Li6SnGe2O9 [C2/m] was studied in r2SCAN, where its cell volume per atom equals 9 Å3/atom.

silicon–germanium containing 28% germanium and 10^19.91 gallium atoms/cm³, annealed at 300 °C following growth at 760 °C in a hydrogen ambient of 10^−1 bar was studied in HSE (25% exact exchange in Si, 33% in Ge) defect energies with mass action, where its log10 of the hole concentration in cm⁻³ equals 19.91, its base-10 logarithm of the equilibrium solubility in cm⁻³ equals 19.67 and its dopant supersaturation equals 0.104 eV.

CsYRu4As4 [P4/mmm] was studied in PBE, where its net magnetic moment μ equals 0.0 Bohr magnetons per atom.

An interstitial H atom in MgSb2As2 [No. 92] was studied in a hydrogen-like model (on r²SCAN's band mass), where its defect donor level below the conduction band edge equals 0.01 eV and its trap depth of the deepest defect level, relative to the nearest band edge equals 0.01 eV.

Within r²SCAN+rVV10, the (111) surface plane of ScTaF8 [No. 221] (remark: perhaps lowered by a distortion) is found to have a surface energy γ of 0.6 J m⁻².

SrHgO2 [R-3m] was studied in r2SCAN, where its net magnetic moment μ equals 0.0 Bohr magnetons per atom.

The (201) surface of LuIrSi [Pnma] was studied in r2SCAN, where its workfunction equals 3.8 eV.

Pr2ThPt2 [R-3] was studied in r2SCAN, where its cell volume per atom equals 27 Å3/atom.

Within VASP (PBE), Sb in Ag at 400 °C and −1.5 GPa (remark: positive pressure is hydrostatic tension) is found to have a solute-induced relaxation volume of 7.69 Å³, a hopping attempt frequency of 1.93 THz, an overall activation energy for diffusion of solute atoms of 1.37 eV and a log₁₀ solute diffusivity (cm²/s) of -12.20.

Pb2CdCl2F4 [No. 139] was studied in r²SCAN+rVV10, where its cell volume per atom equals 18 Å3/atom.

SiC (polytype 4H, dopant Al, dopant concentration 10^20.2/cm³, growth temp. 1800 °C, anion share 0.8) was studied in VASP (PBEsol), where its log10 of the hole concentration in cm⁻³ equals 19.77, its base-10 logarithm of the equilibrium solubility in cm⁻³ equals 20.30 and its dopant supersaturation equals -0.111 eV.

Within HSE06, tetragonal CsPb2Br5 [No. 140] is found to have a computed Eg of 3.9 eV. Experiment gives it an optical gap of 3.54 eV (tetragonal layered, powder, solid-state electronic absorption).